| Compound | Symmetry | System | Theory | Remark | Result | measured |
|---|---|---|---|---|---|---|
| Zr4SeS | C2/m, monoclinic | - | HSE06 hybrid DFT | - | computed band gap 0.0 eV | - |
| LaBrClI | Pm, monoclinic | - | r²SCAN+SOC | - | volume 32 Å³ per atom | - |
| CsO3Cl | R3m, rhombohedral | - | HSE06 hybrid DFT | - | computed band gap 7.3 eV | - |
| stannite Cu2ZnSiTe4 | - | - | DFT (PBEsol) | - | volume 26 Å³ per atom | - |
| lead silicide Pb3Si5 | R3m, rhombohedral | - | DFT (PBEsol) | without LO-TO splitting | top optical phonon 435 cm⁻¹ | - |
| RhPd | I41/amd | - | HISS | - | density of states within about 0.2 eV of the Fermi level 0.885 states/eV per atom; mean Fermi velocity 4.468 10⁵ m/s | - |
| lead cadmium tin sulfide Pb3CdSnS5 | R3m, rhombohedral | +0.5% axial strain in the [0001] direction | PET-OMat-S (machine-learned potential) | - | lowest optical phonon at the zone centre (negative if imaginary) 30.88 cm⁻¹ | - |
| Ga3AsSb2 | P-3m1, trigonal | - | OFR2 | - | volume 22 Å³ per atom | - |
| Mo-Ni-Ga compound Mo2NiGa | F-43m, cubic | - | r2SCAN meta-GGA | without LO-TO splitting | top optical phonon 235 cm⁻¹ | - |
| lithium lead antimonide LiPbSb | P4/nmm, tetragonal | - | r2SCAN meta-GGA | - | energy of formation -0.4 eV per atom | - |
| Hf-Ti-Mn-Au compound HfTiMnAu | P4mm, tetragonal | keeping the HfTiMnNi lattice | HSE06 hybrid DFT | without LO-TO splitting | top optical phonon 369 cm⁻¹ | - |
| Hf3Pt2 | C2/m | - | HSE06 hybrid DFT | doubtful: this method may have relaxed the cell to another structure than the given one | density of states within about 0.4 eV of the Fermi level 0.659 states/eV per atom | - |
| LaNaOTe | P4/nmm | on the lattice of LaNaOSe | DD-RSH-CAM+SOC | - | computed band gap 3.1 eV | - |
| scandium niobium tin germanide Sc4Nb4Sn3Ge | I4mm, tetragonal | - | r²SCAN+rVV10 | - | density of states within about 0.4 eV of the Fermi level 0.746 states/eV per atom | - |
| barium magnesium selenide BaMgSe2 | R3m, rhombohedral | - | DFT (PBEsol) | doubtful | mean electron mass 0.64 electron masses | - |
| Sn2SSe | I41/amd, tetragonal | 2 GPa | PET-MAD-S 1.6 (machine-learned potential) | without LO-TO splitting | top optical phonon 174 cm⁻¹ | - |
| In4Al2NAs5 | Pm, monoclinic | keeping the In4Al2NP5 lattice | r2SCAN meta-GGA | - | computed band gap 0.0 eV | - |
| iridium germanide IrGe | Pnma, orthorhombic | - | r²SCAN-L | - | energy of formation -0.3 eV per atom | formation enthalpy = -66.21 kJ/mol (direct synthesis calorimetry) |
| stannite Cu2ZnGeS4 | I-42m | +1.6% uniaxial strain along [001] | HSE06 hybrid DFT | - | computed band gap 1.7 eV | unstrained Cu2ZnGeS4 (stannite, I-42m): band gap = 2.25 eV (300 K, direct) |
| Pb6SSe4Te | P3m1, trigonal | - | DFT (PBEsol) | doubtful: the gap is so narrow that the bands may be inverted | hole mass (harmonic mean over directions) 0.101 m_e | - |
| brannerite-type MnV2O6 | C2/m | - | r²SCAN+rVV10 | - | largest spin moment on one atom 4.105 μB | - |
| W-Co-Ni compound W2CoNi | Pmm2, orthorhombic | - | DFT (PBEsol) | - | lowest optical phonon at the zone centre (negative if imaginary) 72.27 cm⁻¹ | - |
| MgGeO3 ilmenite | - | under biaxial strain of +1.5% in the (10-10) plane | DFT (PBEsol) | - | computed smallest direct gap 3.845 eV | unstrained MgGeO3 (Pbca): optical gap = 5.68 eV (polycrystal, 295 K, diffuse reflectance) |
| Be2CdZnTe4 | P3m1 | - | r2SCAN meta-GGA | - | volume 27 Å³ per atom | - |